With DFT-HSE06, we obtain for Cd2Hg2STe3 [P3m1] (+1% biaxial strain in the (0001) plane) an average volume per atom of 33.3 A^3/atom. Calculations on CrRhNi2 [F222] (biaxially strained by -2.4% in the (001) plane) with DFT-PBEsol (remark: doubtful: it relaxed to a cell whose proportions differ from the given one's by over 8%) yield a net magnetization of 0.00 μB/atom. With SevenNet-l3i5 (machine-learned potential), we obtain for Ca2TeF2 [P-3m1] a lowest zone-center optical phonon frequency (negative if imaginary) of 104.1 1/cm. With PBEsol+DMFT, we obtain for Mn4FePtNi4 [P4/m] a calculated energy gap of 0.00 eV. Calculations on BaSrCo4O8 [P-3] (uniaxial strain ∥ [0001]: +1.5%) with MACE-MPA-0 (machine-learned potential) yield an average volume per atom of 14.9 A^3/atom. Calculations on SrCaIrAuIn4 [P1] with DFT-PBEsol yield an average volume per atom of 23.3 A^3/atom. Calculations on Pr2Ti2O5S2 [I4/mmm] with DFT-HSE06 yield a net magnetization of 0.36 μB/atom. With MS2, we obtain for Xe [Fm-3m] a calculated minimum direct band gap of 6.992 eV. Measurements on Xe (solid, Fm-3m) find a band gap of 9.28 eV (exciton absorption spectrum). With SCAN+rVV10, we obtain for Sn2HfF8 [C2/m] (remark: doubtful: it relaxed to a cell whose proportions differ from the given one's by over 8%) a direction-averaged hole mass mh (harmonic mean) of 1.708 m_0. With HLE16, we obtain for SrMnIn3 [Pm-3m] (+1% uniaxial strain along [001]) a net magnetization of 0.00 μB/atom. Calculations on Sr2Bi2S7 [Imma] (under an applied pressure of 8 GPa) with r2SCAN+rVV10 (remark: doubtful) yield an electronic density of states near the Fermi level (within about 0.4 eV) of 0.264 states/eV per atom. With DFT-r2SCAN, we obtain for TaZrW2C3 [R3m] a calculated density of 13.04 g/cc, an average nearest-neighbor distance of 2.179 Å, a lattice constant a of 3.114 Å, a c of 30.75 Å and an avg. NN distance at the Zr site (3 neighbors) of 2.259 Å. With r2SCAN+rVV10, we obtain for SrCu3O4 [Cmmm] an E_f of -1.36 eV atom⁻¹. With DFT-r2SCAN, we obtain for In3AsSb2 [P-3m1] (P-3m1 configuration, 17% heteroatomic pairs) an average volume per atom of 26.5 A^3/atom. Calculations on NbRuCo [P6_3/mmc] with DFT-r2SCAN yield a stiffness matrix element C33 of 448.6 GPa, a stiffness matrix element C44 of 76.79 GPa, a VRH Poisson's ratio of 0.319, a speed of sound (longitudinal, polycrystalline) of 6.309 km/s, a transverse sound velocity vt of the polycrystalline aggregate of 3.255 km/s and an elastic-constant Debye temperature TD of 454.3 K. Calculations on Heusler NbCo2Al [Fm-3m] (at 2 GPa) with PBEsol+SOC yield an electronic density of states near the Fermi level (within about 0.2 eV) of 0.398 states/eV per atom, a maximum local spin moment of 0.985 μB and a maximum absolute m_orb over all atomic sites of 0.034 μB. In experiments on NbCo2Al (Fm-3m) at ambient pressure, the ordered moment is 0.67 μB (for Co).